{"compound": "AgOY3", "space_group": "P4/mbm, tetragonal", "method": "PBEsol", "formation energy [eV/atom]": -1.34}
{"compound": "C12H10Cl2HgN2O4", "space_group": "P-1, triclinic", "method": "r2SCAN+D3(BJ)", "remark": "doubtful", "hole mass (harmonic mean over directions) [m_e]": 2.043}
{"compound": "Ca2RuCu3O6", "space_group": "C2/m", "method": "r2SCAN", "mean distance from the Cu site to its 2 nearest neighbours [Å]": 1.810}
{"compound": "C4H4N8O2", "space_group": "P21/c, monoclinic", "system": "at 4.5 GPa", "method": "HSE06+D3(BJ)", "remark": "without LO-TO splitting", "highest zone-center phonon frequency [cm-1]": 3400}
{"compound": "Ir5Ta3Ti3W", "space_group": "Cmm2, orthorhombic", "method": "r2SCAN", "lattice constant a [Å]": 4.244, "lattice constant b [Å]": 12.77, "lattice constant c [Å]": 6.871, "density [g/cm³]": 16.34, "mean distance to the nearest neighbour [Å]": 2.656, "shortest distance from Ta to its first shell of neighbours [Å]": 2.742}
{"compound": "CoPdSn6", "space_group": "R-3, rhombohedral", "method": "HSE12", "density of states within about 0.2 eV of the Fermi level [states/eV per atom]": 0.410}
{"compound": "SrCa4MgO6", "space_group": "C2/m", "method": "HSE06", "onset of strong absorption (10 per μm) [eV]": 5.892, "reflectance at 589 nm [%]": 8.249, "refractive index at 589 nm": 1.806, "extinction coefficient at 589 nm": 0.000, "refractive index at 193 nm": 2.231, "extinction coefficient at 193 nm": 0.311}
{"compound": "Nb6AgHg3", "space_group": "Amm2", "method": "HSEsol+SOC", "volume [Å³/atom]": 18.0}
{"compound": "HgPbSe2", "space_group": "P-3m1, trigonal", "method": "PBEsol", "formation energy [eV/atom]": -0.29}
{"compound": "AgK5O2Pd", "space_group": "P4/mmm, tetragonal", "system": "under uniaxial strain of +1% in the [001] direction", "method": "MACE-MPA-0 (machine-learned potential)", "energy relative to the unstrained cell [meV/atom]": 0.438, "uniaxial stress, positive in tension [GPa]": 0.440}
{"compound": "BaSr2O3", "space_group": "Immm", "system": "Imm2 order", "method": "r2SCAN", "volume [Å³/atom]": 18.5}
{"compound": "Sr2NiO3F", "space_group": "P4/nmm", "method": "r2SCAN", "net magnetic moment [μB/atom]": 0.14}
{"compound": "Cs2AgSnBr5Cl", "space_group": "I4mm", "method": "HSE06", "lowest optical phonon at the zone centre (negative if imaginary) [cm⁻¹]": 20.14}
{"compound": "Cd4HgSe2Te3", "space_group": "R3m, rhombohedral", "system": "at 4 GPa", "method": "PET-OMAD-S (machine-learned potential)", "volume [Å³/atom]": 29.5}
{"compound": "Ba3OP2Zn", "space_group": "P4/mmm, tetragonal", "method": "HSE06", "calculated smallest direct gap [eV]": 1.267, "hole mass (harmonic mean over directions) [m_e]": 0.377}
{"compound": "Pt3RuSi4Zr2", "space_group": "P-4m2, tetragonal", "method": "PBEsol+DMFT", "largest lasting moment of a d shell in the paramagnet [μB]": 0.000, "largest instantaneous moment of a d shell [μB]": 1.415, "mass enhancement of the quasiparticles": 1.012}
{"compound": "Ba3OS4Si", "space_group": "R3m, rhombohedral", "system": "at 0.5 GPa", "method": "PBEsol", "calculated band gap [eV]": 2.75}
{"compound": "AlN4Sc2Y", "space_group": "Cm, monoclinic", "method": "PBEsol", "remark": "doubtful: it relaxed to a cell whose proportions differ from the given one's by over 8%", "volume [Å³/atom]": 11.6}
{"compound": "Cu2Se4Si", "space_group": "I-42m, tetragonal", "system": "(110) plane strained biaxially by +2.4%", "method": "BEEF-vdW", "density of states within about 0.2 eV of the Fermi level [states/eV per atom]": 0.827}
{"compound": "F4O2Os", "space_group": "P61, hexagonal", "system": "(0001) plane strained biaxially by +1%", "method": "r2SCAN+D3(BJ)", "lattice constant a [Å]": 4.949, "lattice constant c [Å]": 27.06, "density [g/cm³]": 5.176, "mean distance to the nearest neighbour [Å]": 1.792, "shortest distance from Os to its first shell of neighbours [Å]": 1.680, "longest distance from Os to its first shell of neighbours [Å]": 1.910}
{"compound": "Li2Na2P2Sr", "space_group": "R-3m, rhombohedral", "method": "HSE06", "remark": "doubtful: it includes the strain energy of another functional's geometry", "formation energy [eV/atom]": -0.75}
{"compound": "Ag7Au", "space_group": "C2/m, monoclinic", "system": "with the lattice vectors of Ag7Cu", "method": "PBEsol", "bulk modulus [GPa]": 157}
{"compound": "Co2Fe7", "space_group": "P-3m1, trigonal", "system": "(0001) plane strained biaxially by +1.5%", "method": "HSE06", "calculated band gap [eV]": 0.00}
{"compound": "C10H10AuN2S8", "space_group": "P-1, triclinic", "method": "HSE06+D3(BJ)", "remark": "doubtful: it includes the strain energy of another functional's geometry", "formation energy [eV/atom]": 0.00}
{"compound": "C6H2Br2N2O", "space_group": "P212121, orthorhombic", "lab value": "volume = 13.87 Å³/atom (200 K, diffraction)", "method": "HSE06+D3", "volume [Å³/atom]": 14.8}
{"compound": "CsMnC3N3", "space_group": "Fm-3m", "method": "PBEsol", "volume [Å³/atom]": 15.5}
{"compound": "Mg2PbZnTe4", "space_group": "Pm", "system": "+1.5% uniaxial strain along [100], other dimensions held", "method": "GW (G0W0@PBEsol)", "calculated band gap [eV]": 1.21}
{"compound": "HgPb2Te4Zn", "space_group": "P2/m, monoclinic", "system": "at 3 GPa", "method": "GAM", "density of states within about 0.2 eV of the Fermi level [states/eV per atom]": 0.254}
{"compound": "At2ClLa", "space_group": "R3m, rhombohedral", "method": "r2SCAN+D3(BJ)", "elastic constant C13 [GPa]": 7.97, "elastic constant C33 [GPa]": 18.56, "elastic constant C44 [GPa]": 5.70, "Poisson's ratio (Hill average)": 0.338}
{"compound": "Pt5SiZn", "space_group": "P4/mmm, tetragonal", "method": "r2SCAN", "density [g/cm³]": 16.74, "mean distance to the nearest neighbour [Å]": 2.531, "lattice constant a [Å]": 3.895, "lattice constant c [Å]": 6.988, "mean distance from the Zn site to its 12 nearest neighbours [Å]": 2.790}
{"compound": "Ge2H6O2Te", "space_group": "Cmcm, orthorhombic", "method": "HSE03", "calculated band gap [eV]": 3.35}
{"compound": "Ba2O5Y2", "space_group": "P4/mmm, tetragonal", "method": "HSE06", "volume [Å³/atom]": 17.9}